InAlO3 (indium aluminum oxide) (space group R3m, No. 160) was studied in LAK, where its volume equals 11.1 Å^3/atom. Within PET-MAD-S 1.6 (machine-learned potential), the W-Cu-Al compound WCuAl4 (space group I4/mmm, No. 139) is found to have a volume of 17.6 Å^3/atom. Within r2SCAN meta-GGA, La2InSi2 (space group Immm) is found to have a volume of 25.3 Å^3/atom. Within BLYP+D4+SOC, FrLi3S2 (francium lithium sulfide) (space group P-3m1, No. 164) is found to have a volume of 33.5 Å^3/atom. CuBOSe (space group Cc, No. 9) (at 1.5 GPa) was studied in DFT (PBEsol), where its volume equals 12.4 Å^3/atom. Within SevenNet-0 (machine-learned potential), Ba3Sc2Cu2O5Se2 (space group I4/mmm, No. 139) is found to have a volume of 17.9 Å^3/atom. Yb2ScInO (ytterbium scandium indium oxide) (space group P4/mmm, No. 123) was studied in r2SCAN meta-GGA, where its volume equals 20.2 Å^3/atom. Measurements on unstrained TiAgF6 (P-1) find a volume of 14.10 Å³/atom (diffraction). Within HSE06 hybrid DFT, TiAgF6 (titanium silver fluoride) (space group P-1, No. 2) (+1.5% biaxial strain in the (001) plane) is found to have a volume of 16.1 Å^3/atom. Within mBEEF, Ni4N (tetranickel nitride) (space group Pm-3m, No. 221) is found to have a volume of 10.2 Å^3/atom. the Ba-Lu-Pd-Ga compound BaLuPd2Ga2 (space group P-3m1, No. 164) was studied in DFT (PBEsol), where its volume equals 22.1 Å^3/atom. the Ca-La-Zn compound CaLa2Zn (space group P4mm, No. 99) was studied in DFT (PBEsol), where its volume equals 30.0 Å^3/atom. Within rSCAN, Ta6PdSb (tantalum palladium antimonide) (space group Pm-3, No. 200) is found to have a volume of 17.9 Å^3/atom.